Simulation summary

compound, symmetry, system, experimental value, theory, remark, result
BiAgAsI, R3m, "neutral iodine antisite on the bismuth site, 28-atom supercell", -, HSE06, -, calculated gap between filled and empty levels 0.545 eV
PtIr, Pmmn, "platinum-site gold, 1-in-16 replacement", -, PET-OMat-S (machine-learned potential), -, substitution energy 0.69 eV
AgAu2(11-20), P-3m1, 5.8-Å-thick slab, -, PET-MAD-S 1.6 (machine-learned potential), -, surface energy 1.06 J/m²
ScKBr4, Cmmm, -, -, PBEsol, -, hole mass (harmonic mean over directions) 2.230 m_e
PbSr, Cmcm, -, volume 35.66 Å³/atom (diffraction), PET-MAD-S 1.6 (machine-learned potential), -, volume 36.8 Å³ per atom
WSiC2(11-20), R3m, 9.3-Å-thick slab, -, WC, -, density of states within about 0.2 eV of the Fermi level 0.398 states/eV per atom
AuCoSi2(100), Pmn21, 5.3-Å-thick slab, -, vdW-DF-cx, -, work function 4.54 eV
Mo2WTaP4, Pmm2, "phosphorus-site boron (next to 2 Mo and 4 Ta), 25% B doping", -, LDA, -, density of states within about 0.4 eV of the Fermi level 0.414 states/eV per atom
Ta2RuFePb4O12, I4/mmm, -, -, HSE06, -, net moment 0.30 μB per atom
InAl2Sb3, Imm2, "(010) surface, 20.2 Å film", -, r²SCAN, -, surface energy 0.64 J/m²
W3S3TeSe2, Cm, -, -, r2SCAN+D3(BJ), -, hole mass (harmonic mean over directions) 0.769 m_e
ZnLaO2, P4/mmm, -, -, MS2, doubtful: it includes the strain energy of another functional's geometry, energy of mixing from ZnO and LaO in the F-43m structure -227.0 meV/atom
ZrGe2Si3N8, Pm, -, -, r²SCAN, -, hole mass (harmonic mean over directions) 1.394 m_e
ZnCdS2, P3m1, "cadmium-site indium (site 2 of 2), 1-in-8 replacement", -, PBE, -, lattice constant a 4.011 Å; lattice constant c 13.37 Å; mean distance from the doped site to its 4 nearest neighbours 2.547 Å; change in volume per atom 1.050 %
Sb, -, "(0001) thin film, ~15 Å thick, outermost Sb replaced by As", -, LDA, -, work function 5.03 eV
In2PSb, P3m1, -, -, PBE, -, lattice constant a 4.439 Å; lattice constant c 7.332 Å; density 5.075 g/cm³; mean distance to the nearest neighbour 2.661 Å; mean distance from P to its 4 nearest neighbours 2.651 Å